* orthorhombic CeSi (No. 62), +1.6% uniaxial deformation along [010]: PBEsol volume per atom 22.4 Å³/atom; vs measured: unstrained CeSi (Pnma): volume = 24.42 Å³/atom (diffraction)
* orthorhombic Mo4WNb2 (No. 42), +1.2% uniaxial deformation along [010]: r2SCAN volume per atom 16.3 Å³/atom
* trigonal ZrV4S10 (No. 164): rev-vdW-DF2 volume per atom 17.8 Å³/atom
* orthorhombic Al4Co2TaTi (No. 25), under biaxial strain of +0.75% in the (010) plane: PBEsol volume per atom 14.0 Å³/atom
* monoclinic Cu3Si2GeP6 (No. 5): r2SCAN volume per atom 17.9 Å³/atom
* trigonal Al6Cu3Co (No. 156): HSEsol volume per atom 14.0 Å³/atom
* cubic SnTa3 (No. 223), under an applied pressure of 6 GPa: r2SCAN volume per atom 18.1 Å³/atom; vs measured: SnTa3 (Pm-3n) at ambient pressure: volume = 18.36 Å³/atom (diffraction)
* tetragonal PbNb8 (No. 139): PBEsol volume per atom 18.2 Å³/atom
* NaHCl2 (Pnnm), +4.5% uniaxial strain along [010]: HSE06 volume per atom 21.9 Å³/atom
* rhombohedral Sn2Sr3GeF18 (No. 155): PBEsol volume per atom 16.4 Å³/atom
* Ga5AlP2Sb4 (C2): PBEsol volume per atom 25.5 Å³/atom
* monoclinic C4HClN2S2 (No. 14), under an applied pressure of 0.5 GPa: vdW-DF2 volume per atom 16.5 Å³/atom; vs measured: C4HClN2S2 (P21/c) at ambient pressure: volume = 16.40 Å³/atom (100 K, diffraction)